Simulation summary

Sc2 Sn3 Ti3 Zr1 (Amm2) by HISS (remark: doubtful: it relaxed to a cell whose proportions differ from the given one's by over 8%) → electronic density of states near the Fermi level (within about 0.2 eV) 0.654 states/eV per atom
Cr4 Mo2 V3 (P3̄m1), at p = 5 GPa by r²SCAN → electronic density of states near the Fermi level (within about 0.2 eV) 0.523 states/eV per atom
Cu3 Pd5 (P4/mmm) by OFR2 → electronic density of states near the Fermi level (within about 0.2 eV) 1.103 states/eV per atom
ordered Ba₀.₅Sr₀.₅HgSb (P3̄m1) by vdW-DF-cx → electronic density of states near the Fermi level (within about 0.2 eV) 0.372 states/eV per atom
Ag5 Al2 (I4/mmm), at p = 2.5 GPa by MS0 → electronic density of states near the Fermi level (within about 0.2 eV) 0.222 states/eV per atom
PdMnO2 (R-3m) by r²SCAN → electronic density of states near the Fermi level (within about 0.2 eV) 0.485 states/eV per atom, Fermi-surface average of v_F 3.073 10⁵ m/s, spin polarization near the Fermi level 43.15 %, highest spin moment of any atom 3.702 Bohr magnetons
Pb1 Th1 (Pm3̄m) by r2SCAN+SOC → electronic density of states near the Fermi level (within about 0.2 eV) 1.207 states/eV per atom, relative energy E_rel (reference: P4/mmm structure) 80.38 meV per atom
Au1 I1 Ni2 O6 (R3), at the lattice parameters of AgNi₂IO₆ by vdW-DF2 → electronic density of states near the Fermi level (within about 0.2 eV) 0.617 states/eV per atom, spin polarization near the Fermi level -45.13 %
Au4 Cu3 In1 (I4/mmm), +0.8% [100] uniaxial strain by PBEsol → electronic density of states near the Fermi level (within about 0.2 eV) 0.348 states/eV per atom, σ (uniaxial, tension positive) 0.521 GPa
In2Ni3As (R-3m) by vdW-DF2 → electronic density of states near the Fermi level (within about 0.2 eV) 0.781 states/eV per atom
Li3 Sc4 Zn1 (P4/mmm), at the lattice parameters of Sc₄Pd₃Zn by optB88-vdW → electronic density of states near the Fermi level (within about 0.2 eV) 1.256 states/eV per atom
Y3PdNiCuSi3 (P-6), +2.4% biaxial strain in the (0001) plane, other dimensions held by r²SCAN → electronic density of states near the Fermi level (within about 0.2 eV) 0.294 states/eV per atom, energy relative to the unstrained structure 13.97 meV per atom, average of the two in-plane principal stresses (tension taken as positive) 4.981 GPa
Os4 Pt5 (I4/mmm) by PBEsol → electronic density of states near the Fermi level (within about 0.2 eV) 0.952 states/eV per atom, shear modulus (VRH average) 162.5 GPa, isotropic Young's modulus in the Voigt–Reuss–Hill (VRH) scheme 419.5 GPa, C11 534.6 GPa, C12 213.1 GPa, C13 244.3 GPa
Co3 Fe3 Pd2 (P4mm), at p = 9 GPa by TM → electronic density of states near the Fermi level (within about 0.2 eV) 0.564 states/eV per atom, spin polarization near the Fermi level -49.26 %, highest spin moment of any atom 2.866 Bohr magnetons
Mo1 Nb1 (Pm3̄m) by M11-L → electronic density of states near the Fermi level (within about 0.2 eV) 0.750 states/eV per atom, Fermi-surface average of v_F 6.484 10⁵ m/s
Ag1 Ge1 Pd2 Si2 Y3 (Amm2), +3% [100] uniaxial strain, lateral dimensions fixed by BLYP → electronic density of states near the Fermi level (within about 0.2 eV) 0.591 states/eV per atom
Al1 Nb4 Ti5 (P4/mmm) by PBEsol → electronic density of states near the Fermi level (within about 0.2 eV) 1.632 states/eV per atom
Nb5 Ru1 (P4/mmm) by SCAN → electronic density of states near the Fermi level (within about 0.2 eV) 0.727 states/eV per atom
Ag2 F6 Tc1 (P3̄m1) by LDA (remark: doubtful: the average over energy may be far from the value at the Fermi level itself, and can even change the other way) → electronic density of states near the Fermi level (within about 0.2 eV) 1.592 states/eV per atom
Ag1 Hf1 W1 (P4/nmm) by r2SCAN+SOC → electronic density of states near the Fermi level (within about 0.2 eV) 0.445 states/eV per atom
Cd3 Se1 Sn1 Te3 (R3m), at the lattice parameters of Mg₃SnSeTe₃ by optB88-vdW → electronic density of states near the Fermi level (within about 0.2 eV) 0.201 states/eV per atom
Ag1 Cu3 Zn4 (P4/mmm), -1.5% [001] uniaxial strain by r2SCAN+D3(BJ) → electronic density of states near the Fermi level (within about 0.2 eV) 0.226 states/eV per atom
AlB2-type CrB₂ by LDA → electronic density of states near the Fermi level (within about 0.2 eV) 0.824 states/eV per atom, Fermi-surface average of v_F 2.958 10⁵ m/s, highest spin moment of any atom 0.000 Bohr magnetons [expt.: ordered moment 0.5 μB (hexagonal C32 (AlB2-type), single crystal, for Cr, neutron scattering)]
Mg4Bi2N (I4/mmm) by LAK → electronic density of states near the Fermi level (within about 0.2 eV) 0.352 states/eV per atom